Relaxed structures from a DFT study of Sb on Cd's site in CdTe (F-43m)

They can include metastable forms and reference structures, such as a clean host or a free molecule. Learned potentials proposed many of the starting structures, and made any amorphous part.

A periodic cell (Cd63SbTe64, charge -1), relaxed in r2SCAN+rVV10:
128
Lattice="-13.0339 0 13.0339 0 13.0339 13.0339 -13.0339 13.0339 0" pbc="T T T"
Sb -12.399 12.248 0.178
Cd -10.363 10.345 0.661
Cd -3.297 0.081 3.213
Cd -6.511 3.271 3.249
Cd -9.707 6.472 3.29
Cd -6.443 9.705 3.271
Te -11.392 11.381 4.834
Te -4.87 4.897 4.877
Te -8.125 8.145 4.912
Te -14.652 14.655 4.87
Cd -9.77 3.296 6.508
Cd -3.226 3.284 6.501
Cd -6.477 6.529 6.532
Cd -9.785 9.794 6.511
Cd -13.011 13.002 6.479
Cd -6.476 12.996 6.548
Cd -9.807 16.343 6.537
Cd -13.023 6.469 6.574
Te -8.127 4.903 8.144
Te -14.664 11.407 8.128
Te -11.415 14.649 8.13
Te -17.9 14.677 8.107
Te -14.636 17.934 8.133
Te -11.4 8.15 8.15
Te -4.851 8.158 8.158
Te -8.141 11.387 8.164
Cd -6.471 3.286 9.758
Cd -9.769 6.524 9.777
Cd -13.058 9.769 9.775
Cd -6.483 9.786 9.797
Cd -16.299 13.041 9.754
Cd -9.772 13.044 9.775
Cd -13.02 16.296 9.769
Cd -16.216 19.604 9.79
Te -17.944 11.385 11.344
Te -21.166 14.664 11.329
Te -11.427 4.888 11.369
Te -14.691 8.142 11.391
Te -8.134 8.145 11.409
Te -11.413 11.403 11.392
Te -4.856 11.429 11.407
Te -14.668 14.668 11.394
Te -8.154 14.671 11.404
Te -17.875 17.945 11.381
Te -11.383 17.943 11.366
Te -14.594 21.259 11.391
Cd -9.781 3.246 12.948
Cd -13.037 6.521 13.011
Cd -16.325 9.794 13.013
Cd -9.777 9.784 13.024
Cd -19.543 13.036 12.964
Cd -13.041 13.04 13.024
Cd -6.516 13.036 13.027
Cd -16.293 16.295 13.039
Cd -9.792 16.318 13.025
Cd -19.558 19.514 13.024
Cd -13.036 19.537 12.991
Cd -16.298 22.81 13.044
Te -14.699 4.884 14.605
Te -17.911 8.098 14.621
Te -11.413 8.15 14.646
Te -14.676 11.405 14.646
Te -17.941 14.662 14.64
Te -4.893 14.72 14.609
Te -21.196 17.876 14.63
Te -8.119 17.921 14.638
Te -17.933 21.147 14.647
Te -21.047 11.437 14.74
Te -8.156 11.416 14.659
Te -24.337 14.588 14.65
Te -11.417 14.674 14.654
Te -14.677 17.938 14.657
Te -11.469 21.052 14.781
Te -14.731 24.307 14.837
Cd -13.096 3.177 16.142
Cd -16.266 6.527 16.279
Cd -9.779 6.501 16.253
Cd -6.54 9.747 16.262
Cd -13.035 9.793 16.28
Cd -16.301 13.052 16.275
Cd -9.783 13.057 16.291
Cd -19.564 16.279 16.294
Cd -13.054 16.306 16.285
Cd -16.311 19.548 16.311
Cd -22.678 13.062 16.368
Cd -13.106 22.65 16.43
Te -24.452 17.818 17.789
Te -17.905 24.427 17.842
Te -14.644 8.146 17.919
Te -17.894 11.394 17.92
Te -11.406 11.416 17.917
Te -14.684 14.678 17.91
Te -8.145 14.685 17.916
Te -17.954 17.917 17.926
Te -11.412 17.924 17.919
Te -21.203 21.163 17.892
Te -21.131 14.699 18.026
Te -14.755 21.101 18.07
Cd -26.027 19.46 19.439
Cd -6.448 13.043 19.462
Cd -13.035 13.054 19.539
Cd -16.254 9.796 19.562
Cd -9.782 9.775 19.555
Cd -16.325 16.294 19.56
Cd -19.577 19.559 19.557
Cd -16.385 22.835 19.603
Te -11.497 14.79 21.138
Te -24.428 21.085 21.087
Te -21.106 24.449 21.074
Te -14.702 11.483 21.184
Te -17.911 14.648 21.209
Te -14.715 17.917 21.207
Te -21.232 17.975 21.205
Te -18.04 21.233 21.223
Cd -9.726 13.184 22.546
Cd -13.013 9.792 22.64
Cd -19.585 16.301 22.759
Cd -16.357 19.592 22.767
Cd -16.21 13.181 22.93
Cd -13.203 16.264 22.91
Cd -22.726 19.71 22.903
Cd -19.761 22.761 22.919
Te -23.915 24.086 23.898
Te -17.99 17.962 24.378
Te -14.564 14.603 24.64
Te -21.368 21.348 24.697
Cd -16.313 16.326 25.903
Cd -19.63 19.612 25.959

A periodic cell (Cd63SbTe64, atomic moments summing to 0.5 μB), relaxed in r2SCAN+rVV10:
128
Lattice="-13.0339 0 13.0339 0 13.0339 13.0339 -13.0339 13.0339 0" pbc="T T T"
Cd -3.268 3.291 0.083
Cd -9.793 6.559 3.243
Cd -6.539 3.301 3.272
Cd -13.036 9.738 3.346
Cd -3.361 0.115 3.422
Te -4.892 4.907 4.896
Te -8.151 8.16 4.884
Te -11.404 11.42 4.886
Te -14.641 14.717 4.921
Cd -6.51 0.033 6.522
Cd -9.765 3.299 6.498
Cd -3.257 3.307 6.542
Cd -13.031 6.494 6.547
Cd -6.514 6.555 6.522
Cd -16.3 9.761 6.54
Cd -9.785 9.788 6.514
Cd -13.045 13.032 6.521
Cd -6.569 13.031 6.466
Cd -9.786 16.265 6.479
Te -8.138 4.906 8.143
Te -8.151 11.402 8.147
Te -11.41 14.659 8.148
Te -11.402 8.142 8.15
Te -4.876 8.163 8.158
Te -14.67 11.396 8.152
Te -17.915 14.683 8.152
Te -14.657 17.952 8.171
Cd -9.609 0.11 9.673
Cd -3.31 13.033 9.726
Cd -12.956 3.287 9.768
Cd -6.491 3.307 9.776
Cd -16.281 6.492 9.787
Cd -9.771 6.525 9.783
Cd -19.526 9.761 9.767
Cd -13.037 9.774 9.777
Cd -6.521 9.787 9.782
Cd -16.291 13.041 9.776
Cd -9.78 13.034 9.774
Cd -13.034 16.299 9.775
Cd -6.518 16.284 9.775
Cd -9.761 19.52 9.757
Cd -16.264 19.601 9.804
Te -11.377 4.884 11.432
Te -14.665 8.139 11.403
Te -8.143 8.146 11.411
Te -17.914 11.397 11.397
Te -11.405 11.398 11.406
Te -4.887 11.404 11.416
Te -21.144 14.715 11.425
Te -14.66 14.664 11.408
Te -8.153 14.661 11.408
Te -11.41 17.93 11.409
Te -17.897 17.952 11.411
Te -14.645 21.239 11.425
Sb -0.53 12.326 12.505
Cd -19.519 6.494 13.039
Cd -13.038 6.515 13.031
Cd -6.585 6.452 13.037
Cd -22.715 9.734 13.035
Cd -16.29 9.774 13.031
Cd -9.779 9.773 13.036
Cd -19.544 13.032 13.023
Cd -13.035 13.033 13.033
Cd -6.532 13.031 13.035
Cd -16.292 16.299 13.034
Cd -9.78 16.301 13.035
Cd -13.037 19.568 13.032
Cd -22.927 16.168 13.108
Cd -16.39 22.746 13.081
Te -24.669 14.43 14.432
Te -21.244 17.846 14.646
Te -11.418 21.226 14.649
Te -14.635 4.886 14.695
Te -17.916 8.143 14.667
Te -11.404 8.135 14.664
Te -21.18 11.421 14.665
Te -14.662 11.398 14.664
Te -8.149 11.398 14.67
Te -17.919 14.659 14.658
Te -11.408 14.661 14.661
Te -4.924 14.672 14.684
Te -14.659 17.929 14.659
Te -8.163 17.943 14.662
Te -18.005 21.09 14.683
Te -14.928 24.302 14.943
Cd -22.938 13.085 16.164
Cd -25.988 16.17 16.174
Cd -16.284 6.527 16.3
Cd -19.553 9.788 16.286
Cd -13.031 9.773 16.29
Cd -16.294 13.033 16.289
Cd -9.776 13.042 16.293
Cd -19.59 16.265 16.281
Cd -13.033 16.301 16.29
Cd -22.822 19.51 16.278
Cd -16.313 19.519 16.307
Cd -19.572 22.798 16.308
Te -14.656 8.149 17.928
Te -17.92 11.401 17.92
Te -11.398 11.398 17.921
Te -21.248 14.613 17.854
Te -14.659 14.66 17.916
Te -8.148 14.673 17.922
Te -24.454 17.848 17.859
Te -17.945 17.874 17.917
Te -11.406 17.942 17.906
Te -21.192 21.135 17.911
Te -14.685 21.12 17.964
Te -17.963 24.412 17.971
Cd -13.029 6.455 19.486
Cd -13.033 13.031 19.538
Cd -19.556 19.523 19.546
Cd -22.795 22.797 19.532
Cd -16.284 9.788 19.552
Cd -16.293 16.283 19.55
Te -17.969 14.649 21.134
Te -11.384 14.67 21.148
Te -24.422 21.094 21.103
Te -21.126 24.41 21.135
Te -14.65 11.405 21.186
Te -21.185 17.875 21.158
Te -14.662 17.883 21.196
Te -17.917 21.132 21.183
Cd -26.019 22.752 22.722
Te -24.153 24.302 24.184
Te -14.743 14.743 24.365
Te -17.905 17.884 24.44
Te -21.133 21.118 24.415

A periodic cell (Cd63SbTe64, charge +1), relaxed in r2SCAN+rVV10:
128
Lattice="-13.0339 0 13.0339 0 13.0339 13.0339 -13.0339 13.0339 0" pbc="T T T"
Cd -6.512 6.511 0.008
Cd -9.718 9.721 0.034
Cd -3.305 3.303 0.058
Cd -3.327 0.049 3.328
Cd -6.527 3.273 3.273
Cd -0.053 3.294 3.296
Cd -9.768 6.516 3.263
Cd -3.265 6.531 3.265
Cd -12.998 9.72 3.314
Cd -6.508 9.768 3.261
Cd -9.741 12.984 3.292
Te -4.885 4.894 4.887
Te -8.144 8.149 4.888
Te -11.411 11.405 4.902
Te -14.666 14.663 4.909
Cd -6.516 0.007 6.517
Cd -9.758 3.273 6.506
Cd -3.27 3.272 6.528
Cd -13.023 6.51 6.521
Cd -6.516 6.522 6.518
Cd -0.005 6.507 6.514
Cd -16.292 9.767 6.53
Cd -9.771 9.767 6.525
Cd -3.258 9.768 6.509
Cd -13.038 13.033 6.542
Cd -6.517 13.021 6.517
Cd -9.778 16.283 6.524
Te -8.144 4.892 8.15
Te -11.41 8.145 8.148
Te -4.885 8.151 8.148
Te -17.921 14.661 8.147
Te -14.667 11.397 8.151
Te -8.148 11.403 8.151
Te -11.405 14.662 8.154
Te -14.661 17.92 8.152
Cd -9.704 0.05 9.706
Cd -12.975 3.304 9.728
Cd -0.026 9.721 9.725
Cd -3.293 12.988 9.742
Cd -6.503 3.271 9.764
Cd -16.286 6.516 9.781
Cd -9.767 6.53 9.767
Cd -3.26 6.517 9.773
Cd -19.538 9.77 9.778
Cd -13.031 9.777 9.779
Cd -6.524 9.768 9.775
Cd -16.29 13.037 9.776
Cd -9.78 13.028 9.783
Cd -13.038 16.29 9.781
Cd -6.518 16.282 9.784
Cd -9.771 19.532 9.779
Te -11.405 4.906 11.405
Te -14.664 8.148 11.401
Te -8.146 8.143 11.411
Te -17.914 11.399 11.4
Te -11.405 11.399 11.409
Te -4.898 11.405 11.416
Te -21.159 14.663 11.4
Te -14.66 14.657 11.405
Te -8.153 14.664 11.409
Te -17.915 17.92 11.406
Te -11.402 17.914 11.407
Te -14.656 21.174 11.412
Cd -9.733 3.297 12.976
Cd -13.034 6.541 13.033
Cd -6.52 6.506 13.027
Cd -3.311 9.719 13.007
Cd -16.287 9.776 13.035
Cd -9.776 9.775 13.034
Cd -19.526 13.033 13.029
Cd -13.031 13.032 13.035
Cd -6.542 13.033 13.039
Cd -16.286 16.289 13.028
Cd -9.777 16.292 13.044
Cd -13.03 19.532 13.036
Sb -13.037 26.036 13.031
Te -14.662 4.904 14.663
Te -17.918 8.146 14.657
Te -11.399 8.145 14.666
Te -21.165 11.405 14.655
Te -14.657 11.399 14.662
Te -8.15 11.398 14.67
Te -24.372 14.732 14.724
Te -17.913 14.662 14.662
Te -11.403 14.657 14.664
Te -4.909 14.663 14.668
Te -21.177 17.912 14.666
Te -14.66 17.914 14.664
Te -8.145 17.922 14.665
Te -17.935 21.155 14.678
Te -11.406 21.176 14.659
Te -14.774 24.342 14.778
Cd -9.78 6.51 16.287
Cd -13.031 9.775 16.29
Cd -6.528 9.767 16.293
Cd -16.284 13.028 16.287
Cd -9.774 13.036 16.293
Cd -19.543 16.283 16.289
Cd -13.023 16.292 16.29
Cd -16.288 19.531 16.295
Te -14.655 8.144 17.921
Te -17.916 11.403 17.919
Te -11.397 11.399 17.919
Te -21.178 14.661 17.923
Te -14.658 14.662 17.915
Te -8.146 14.661 17.922
Te -24.435 17.913 17.923
Te -17.918 17.907 17.928
Te -11.399 17.923 17.92
Te -21.182 21.164 17.92
Te -14.674 21.159 17.937
Te -17.936 24.416 17.939
Cd -9.773 9.768 19.54
Cd -13.026 13.033 19.528
Cd -16.283 16.282 19.549
Cd -19.551 19.54 19.552
Te -14.652 11.405 21.17
Te -17.924 14.66 21.176
Te -11.397 14.665 21.157
Te -21.174 17.906 21.183
Te -14.665 17.92 21.177
Te -24.422 21.158 21.168
Te -17.922 21.163 21.182
Te -21.162 24.417 21.164
Te -24.323 24.346 24.328
Te -14.729 14.746 24.37
Te -17.924 17.92 24.435
Te -21.164 21.16 24.427

A periodic cell (Cd63SbTe64, charge -1), relaxed in r2SCAN+rVV10 with forces of up to 0.10 eV/Å left:
128
Lattice="-13.0339 0 13.0339 0 13.0339 13.0339 -13.0339 13.0339 0" pbc="T T T"
Sb -12.361 12.314 0.198
Cd -10.388 10.366 0.697
Cd -6.505 3.264 3.244
Cd -9.708 6.462 3.288
Cd -6.442 9.709 3.279
Te -11.385 11.385 4.827
Te -4.869 4.899 4.876
Te -8.124 8.142 4.905
Te -14.651 14.659 4.869
Cd -9.771 3.281 6.51
Cd -3.231 3.276 6.501
Cd -6.474 6.523 6.525
Cd -9.778 9.787 6.5
Cd -13.006 12.997 6.466
Cd -13.024 6.466 6.574
Cd -6.472 13.002 6.562
Cd -9.803 16.337 6.553
Te -8.127 4.905 8.138
Te -11.396 8.157 8.141
Te -14.662 11.413 8.125
Te -11.419 14.65 8.131
Te -17.898 14.671 8.11
Te -14.643 17.935 8.133
Te -4.853 8.159 8.152
Te -8.142 11.388 8.155
Cd -6.563 16.299 9.734
Cd -6.483 3.266 9.75
Cd -9.767 6.522 9.771
Cd -13.05 9.769 9.764
Cd -6.486 9.776 9.785
Cd -16.294 13.034 9.764
Cd -9.77 13.039 9.766
Cd -13.028 16.295 9.77
Cd -16.229 19.588 9.781
Te -21.178 14.66 11.333
Te -11.434 4.895 11.356
Te -14.682 8.146 11.39
Te -8.133 8.15 11.402
Te -17.931 11.388 11.36
Te -11.409 11.406 11.39
Te -4.872 11.436 11.38
Te -14.665 14.668 11.398
Te -8.157 14.672 11.404
Te -17.885 17.941 11.369
Te -11.386 17.933 11.37
Te -14.612 21.24 11.379
Cd -9.779 3.265 12.945
Cd -13.037 6.51 13.022
Cd -16.317 9.778 13.026
Cd -9.774 9.779 13.024
Cd -3.286 9.763 12.996
Cd -19.547 13.03 12.971
Cd -13.033 13.033 13.031
Cd -6.504 13.038 13.029
Cd -16.298 16.295 13.031
Cd -9.782 16.317 13.041
Cd -19.547 19.517 13.011
Cd -13.035 19.536 12.983
Te -14.698 4.886 14.608
Te -17.908 8.105 14.63
Te -11.412 8.154 14.649
Te -17.938 14.664 14.64
Te -4.883 14.713 14.614
Te -21.186 17.893 14.623
Te -14.674 17.94 14.643
Te -8.114 17.919 14.645
Te -17.93 21.159 14.636
Te -14.67 11.406 14.652
Te -8.152 11.417 14.654
Te -24.3 14.665 14.703
Te -11.407 14.671 14.662
Te -21.052 11.445 14.75
Te -11.466 21.048 14.776
Te -14.717 24.286 14.772
Cd -13.081 3.216 16.183
Cd -3.265 13.088 16.235
Cd -16.266 6.522 16.274
Cd -9.781 6.495 16.254
Cd -13.038 9.779 16.293
Cd -6.529 9.756 16.266
Cd -16.303 13.036 16.274
Cd -9.773 13.046 16.299
Cd -19.567 16.277 16.283
Cd -13.044 16.305 16.28
Cd -16.304 19.546 16.293
Cd -22.666 13.077 16.379
Cd -13.104 22.649 16.418
Te -24.443 17.853 17.829
Te -17.892 24.43 17.847
Te -14.657 8.148 17.924
Te -17.898 11.4 17.925
Te -11.411 11.417 17.921
Te -14.684 14.68 17.901
Te -8.14 14.686 17.915
Te -17.951 17.925 17.911
Te -11.414 17.923 17.921
Te -21.202 21.168 17.887
Te -21.122 14.712 18.038
Te -14.755 21.106 18.061
Cd -6.454 13.035 19.47
Cd -13.04 13.051 19.541
Cd -16.318 16.293 19.541
Cd -26.035 19.483 19.465
Cd -19.576 19.549 19.547
Cd -16.263 9.793 19.559
Cd -22.809 22.809 19.556
Cd -16.376 22.826 19.604
Te -11.491 14.779 21.146
Te -24.433 21.092 21.094
Te -21.092 24.453 21.08
Te -14.723 11.491 21.17
Te -17.917 14.67 21.199
Te -14.71 17.92 21.192
Te -21.235 17.987 21.211
Te -18.037 21.23 21.22
Cd -13.071 9.771 22.618
Cd -9.75 13.143 22.58
Cd -16.351 19.592 22.772
Cd -16.226 13.181 22.91
Cd -13.202 16.252 22.899
Cd -22.733 19.703 22.923
Cd -19.741 22.746 22.934
Te -23.99 24.043 23.913
Te -17.993 17.965 24.394
Te -14.589 14.596 24.616
Te -21.385 21.36 24.711
Cd -16.312 16.316 25.911
Cd -19.631 19.621 25.959

A periodic cell (Cd63SbTe64, atomic moments summing to 0.5 μB), relaxed in r2SCAN+rVV10:
128
Lattice="-13.0339 0 13.0339 0 13.0339 13.0339 -13.0339 13.0339 0" pbc="T T T"
Cd -3.291 3.31 0.09
Cd -9.788 6.552 3.248
Cd -6.539 3.289 3.265
Cd -3.337 0.089 3.388
Cd -13.004 9.723 3.35
Te -4.891 4.905 4.891
Te -8.149 8.163 4.884
Te -11.394 11.421 4.892
Te -14.645 14.714 4.907
Cd -0.002 6.445 6.447
Cd -6.516 0.017 6.517
Cd -9.771 3.286 6.499
Cd -3.254 3.293 6.538
Cd -6.517 6.539 6.518
Cd -9.785 9.777 6.52
Cd -13.05 13.024 6.513
Cd -6.573 13.007 6.46
Cd -9.778 16.262 6.501
Te -8.144 4.905 8.143
Te -11.412 8.136 8.142
Te -14.673 11.399 8.147
Te -17.921 14.677 8.146
Te -11.416 14.661 8.147
Te -4.884 8.169 8.151
Te -8.157 11.404 8.154
Te -14.662 17.949 8.172
Cd -9.644 0.09 9.697
Cd -12.953 3.302 9.752
Cd -6.495 3.293 9.778
Cd -9.774 6.522 9.784
Cd -3.231 6.576 9.801
Cd -13.033 9.769 9.773
Cd -6.513 9.789 9.789
Cd -16.292 13.04 9.775
Cd -9.785 13.037 9.779
Cd -13.029 16.294 9.78
Cd -6.523 16.264 9.767
Cd -9.775 19.528 9.759
Te -11.372 4.886 11.434
Te -14.666 8.138 11.401
Te -8.146 8.153 11.412
Te -17.92 11.398 11.396
Te -11.406 11.399 11.406
Te -4.873 11.413 11.422
Te -21.159 14.714 11.424
Te -14.658 14.666 11.409
Te -8.154 14.664 11.415
Te -17.894 17.948 11.405
Te -11.406 17.931 11.412
Te -14.639 21.245 11.428
Sb -0.561 12.397 12.472
Cd -6.587 6.443 13.032
Cd -13.041 6.505 13.027
Cd -16.292 9.769 13.034
Cd -9.78 9.772 13.044
Cd -19.553 13.024 13.018
Cd -13.034 13.027 13.034
Cd -6.526 13.026 13.035
Cd -16.287 16.292 13.039
Cd -9.781 16.297 13.039
Cd -6.493 19.522 13.035
Cd -13.038 19.562 13.03
Cd -22.714 9.719 13.066
Cd -22.925 16.165 13.118
Cd -16.365 22.754 13.084
Te -24.647 14.425 14.455
Te -14.634 4.89 14.699
Te -17.92 8.14 14.66
Te -11.407 8.136 14.662
Te -21.175 11.421 14.675
Te -14.661 11.399 14.663
Te -8.149 11.406 14.672
Te -17.92 14.658 14.653
Te -11.408 14.665 14.66
Te -4.918 14.67 14.683
Te -21.24 17.849 14.656
Te -14.656 17.93 14.662
Te -8.163 17.942 14.666
Te -17.992 21.107 14.673
Te -11.416 21.207 14.652
Te -14.853 24.296 14.908
Cd -22.92 13.084 16.182
Cd -25.982 16.167 16.178
Cd -16.283 6.523 16.297
Cd -19.546 9.779 16.284
Cd -13.024 9.772 16.289
Cd -6.53 9.755 16.288
Cd -16.288 13.035 16.285
Cd -9.777 13.04 16.292
Cd -19.567 16.262 16.288
Cd -13.03 16.296 16.287
Cd -22.815 19.528 16.287
Cd -16.31 19.527 16.292
Te -14.656 8.154 17.924
Te -17.911 11.402 17.914
Te -11.397 11.405 17.92
Te -21.237 14.626 17.864
Te -14.652 14.662 17.915
Te -8.149 14.674 17.921
Te -24.445 17.849 17.864
Te -17.931 17.891 17.915
Te -11.403 17.939 17.905
Te -14.68 21.131 17.947
Te -21.186 21.156 17.917
Te -17.952 24.409 17.95
Cd -13.032 13.024 19.546
Cd -16.301 16.262 19.544
Cd -19.557 19.522 19.545
Cd -22.814 22.79 19.541
Cd -16.276 9.788 19.559
Cd -13.038 19.518 19.573
Cd -16.292 22.784 19.561
Te -17.98 14.642 21.123
Te -24.429 21.106 21.111
Te -14.646 11.414 21.2
Te -11.389 14.669 21.156
Te -21.186 17.892 21.17
Te -14.67 17.892 21.177
Te -17.921 21.146 21.18
Te -21.15 24.41 21.15
Cd -26.014 22.757 22.74
Cd -16.343 13.047 22.761
Cd -16.285 19.526 22.816
Cd -19.539 22.784 22.81
Te -14.789 14.825 24.324
Te -24.188 24.297 24.251
Te -17.928 17.898 24.432
Te -21.152 21.131 24.422

A periodic cell (Cd63SbTe64, charge +2, atomic moments summing to 0.6 μB), relaxed in r2SCAN+rVV10:
128
Lattice="-13.0339 0 13.0339 0 13.0339 13.0339 -13.0339 13.0339 0" pbc="T T T"
Cd -6.514 6.517 0.01
Cd -3.322 3.325 0.082
Cd -9.71 9.715 0.073
Cd -3.337 0.086 3.336
Cd -6.537 3.28 3.274
Cd -0.091 3.323 3.324
Cd -9.763 6.507 3.271
Cd -3.278 6.54 3.278
Cd -12.966 9.716 3.324
Cd -6.503 9.765 3.278
Cd -9.724 12.963 3.313
Te -4.892 4.891 4.891
Te -8.147 8.145 4.891
Te -11.41 11.411 4.915
Te -14.665 14.663 4.926
Cd -6.516 0.013 6.518
Cd -9.755 3.282 6.496
Cd -3.278 3.282 6.54
Cd -13.023 6.518 6.519
Cd -6.515 6.523 6.52
Cd -0.008 6.515 6.516
Cd -16.288 9.776 6.538
Cd -9.76 9.766 6.532
Cd -3.27 9.764 6.506
Cd -6.518 13.028 6.516
Cd -9.78 16.286 6.532
Cd -13.033 13.036 6.564
Te -8.141 4.891 8.146
Te -11.41 8.151 8.145
Te -8.145 11.413 8.147
Te -17.922 14.659 8.149
Te -4.885 8.148 8.15
Te -14.667 11.402 8.158
Te -11.402 14.668 8.159
Te -14.657 17.924 8.15
Cd -9.695 0.087 9.697
Cd -12.944 3.326 9.708
Cd -0.062 9.716 9.714
Cd -3.311 12.964 9.722
Cd -6.496 3.281 9.763
Cd -16.285 6.53 9.78
Cd -9.755 6.541 9.757
Cd -3.267 6.509 9.767
Cd -19.53 9.775 9.781
Cd -13.027 9.781 9.78
Cd -6.528 9.768 9.762
Cd -16.288 13.042 9.781
Cd -9.781 13.027 9.782
Cd -13.042 16.289 9.783
Cd -6.531 16.285 9.777
Cd -9.775 19.53 9.779
Te -11.404 4.926 11.406
Te -8.143 8.15 11.411
Te -14.667 8.157 11.401
Te -17.911 11.402 11.402
Te -11.407 11.406 11.408
Te -4.911 11.412 11.411
Te -21.145 14.664 11.408
Te -14.662 14.661 11.408
Te -8.156 14.667 11.402
Te -17.918 17.925 11.412
Te -11.402 17.914 11.403
Te -14.655 21.162 11.412
Cd -9.715 3.323 12.951
Cd -6.519 6.516 13.027
Cd -13.033 6.566 13.034
Cd -3.32 9.717 12.967
Cd -16.288 9.781 13.041
Cd -9.779 9.78 13.027
Cd -19.505 13.034 13.037
Cd -13.034 13.034 13.035
Cd -6.562 13.035 13.034
Cd -16.286 16.289 13.029
Cd -9.781 16.289 13.041
Cd -13.033 19.513 13.035
Sb -13.034 26.048 13.03
Te -14.663 4.926 14.662
Te -17.924 8.151 14.659
Te -11.4 8.156 14.667
Te -21.154 11.411 14.662
Te -14.66 11.405 14.662
Te -8.157 11.401 14.668
Te -24.413 14.706 14.693
Te -17.91 14.667 14.668
Te -11.406 14.66 14.662
Te -4.92 14.665 14.661
Te -21.181 17.92 14.674
Te -14.665 17.914 14.667
Te -8.149 17.925 14.657
Te -17.926 21.175 14.678
Te -11.409 21.16 14.66
Te -14.722 24.401 14.725
Cd -9.782 6.529 16.288
Cd -13.04 9.78 16.289
Cd -6.537 9.775 16.288
Cd -16.286 13.026 16.289
Cd -9.78 13.041 16.288
Cd -19.537 16.287 16.291
Cd -13.026 16.289 16.287
Cd -16.291 19.532 16.292
Te -14.655 8.149 17.925
Te -17.919 11.412 17.924
Te -11.4 11.401 17.912
Te -21.182 14.67 17.921
Te -14.665 14.667 17.913
Te -8.146 14.659 17.921
Te -24.431 17.918 17.922
Te -17.924 17.918 17.925
Te -11.41 17.924 17.919
Te -21.18 21.172 17.922
Te -14.677 21.174 17.928
Te -17.929 24.419 17.929
Cd -9.778 9.775 19.531
Cd -13.034 13.034 19.507
Cd -16.288 16.286 19.537
Cd -19.551 19.547 19.551
Te -11.402 14.663 21.143
Te -14.655 11.409 21.157
Te -17.921 14.669 21.18
Te -21.177 17.918 21.177
Te -14.671 17.922 21.178
Te -24.421 21.172 21.175
Te -17.922 21.173 21.18
Te -21.172 24.419 21.173
Te -14.692 14.711 24.406
Te -17.923 17.922 24.427
Te -21.174 21.174 24.427
Te -24.372 24.398 24.378

A periodic cell (Cd26SbTe27, atomic moments summing to 0.5 μB), relaxed in r2SCAN+rVV10:
54
Lattice="9.7754 0 -9.7754 0 9.7754 -9.7754 9.7754 9.7754 0" pbc="T T T"
Te 11.509 11.531 -17.91
Te 14.585 14.604 -17.929
Te 17.668 17.579 -17.669
Cd 16.247 13.019 -16.3
Cd 16.203 19.505 -16.228
Te 11.368 8.131 -14.685
Te 8.145 11.378 -14.734
Te 14.603 11.381 -14.673
Te 17.875 14.6 -14.639
Te 11.354 14.695 -14.634
Te 14.577 17.873 -14.622
Cd 9.742 9.785 -13.05
Cd 12.986 13.039 -13.049
Cd 16.264 16.279 -13.032
Cd 9.812 16.388 -12.963
Cd 12.947 19.465 -12.981
Te 17.834 11.581 -11.592
Te 4.899 11.371 -11.502
Te 8.137 14.645 -11.45
Te 11.397 4.928 -11.447
Te 8.114 8.142 -11.427
Te 14.656 8.143 -11.404
Te 11.372 11.386 -11.414
Te 14.579 14.686 -11.419
Te 11.244 18.081 -11.27
Cd 12.932 16.367 -9.858
Cd 9.754 6.547 -9.794
Cd 6.483 9.791 -9.794
Cd 13.01 9.786 -9.779
Cd 9.738 13.037 -9.785
Cd 16.24 13.099 -9.813
Sb 9.192 0.351 -9.291
Te 8.126 4.892 -8.181
Te 4.858 8.121 -8.192
Te 11.38 8.146 -8.156
Te 8.112 11.396 -8.159
Te 14.702 11.368 -8.186
Te 11.419 14.626 -8.187
Cd 13.071 13.014 -6.574
Cd 9.768 3.316 -6.527
Cd 6.504 6.535 -6.545
Cd 12.989 6.504 -6.529
Cd 3.248 9.732 -6.542
Cd 9.743 9.789 -6.523
Cd 9.824 16.148 -6.455
Te 4.878 4.882 -4.924
Te 8.135 8.129 -4.898
Te 11.456 11.361 -4.94
Cd 0.121 3.29 -3.37
Cd 6.538 3.258 -3.331
Cd 3.276 6.551 -3.297
Cd 6.485 9.756 -3.302
Cd 3.313 3.283 -0.161
Cd 6.435 6.407 -0.057

A periodic cell (Cd26SbTe27, charge +3), relaxed in HSE06:
54
Lattice="9.7754 0 -9.7754 0 9.7754 -9.7754 9.7754 9.7754 0" pbc="T T T"
Te 17.954 17.942 -17.957
Te 11.387 11.384 -17.926
Te 14.68 14.666 -17.893
Te 14.666 11.431 -14.66
Te 11.428 14.667 -14.65
Te 17.9 14.664 -14.672
Te 14.663 17.887 -14.663
Te 11.396 8.153 -14.627
Te 8.152 11.387 -14.624
Cd 6.537 6.538 -13.012
Cd 9.771 9.776 -12.987
Cd 13.005 13.014 -13.005
Te 11.394 4.917 -11.389
Te 8.142 8.139 -11.404
Te 14.628 8.152 -11.398
Te 4.916 11.388 -11.386
Te 11.398 11.393 -11.402
Te 17.941 11.377 -11.395
Te 8.153 14.617 -11.397
Te 14.649 14.663 -11.431
Te 11.369 17.941 -11.371
Sb 9.779 0.019 -9.772
Cd 9.776 6.572 -9.774
Cd 6.563 9.78 -9.775
Cd 12.989 9.779 -9.774
Cd 9.776 12.996 -9.774
Cd 6.432 3.348 -9.66
Cd 3.332 6.446 -9.653
Te 8.155 4.917 -8.16
Te 4.919 8.155 -8.154
Te 14.631 11.387 -8.164
Te 11.395 14.618 -8.155
Te 11.406 8.139 -8.147
Te 8.152 11.393 -8.149
Cd 9.78 9.775 -6.561
Cd 3.276 3.27 -6.508
Cd 6.502 6.509 -6.506
Cd 13.016 6.541 -6.536
Cd 6.551 13.014 -6.541
Cd 6.428 0.121 -6.43
Cd 9.642 3.356 -6.417
Cd 0.121 6.448 -6.445
Cd 3.336 9.664 -6.435
Te 4.886 4.88 -4.888
Te 8.153 8.15 -4.926
Te 11.397 11.385 -4.927
Cd 0.134 3.352 -3.351
Cd 3.348 0.121 -3.344
Cd 6.498 3.27 -3.265
Cd 3.271 6.509 -3.269
Cd 9.656 6.452 -3.324
Cd 6.446 9.662 -3.332
Cd 3.346 3.352 -0.111
Cd 6.449 6.45 -0.12
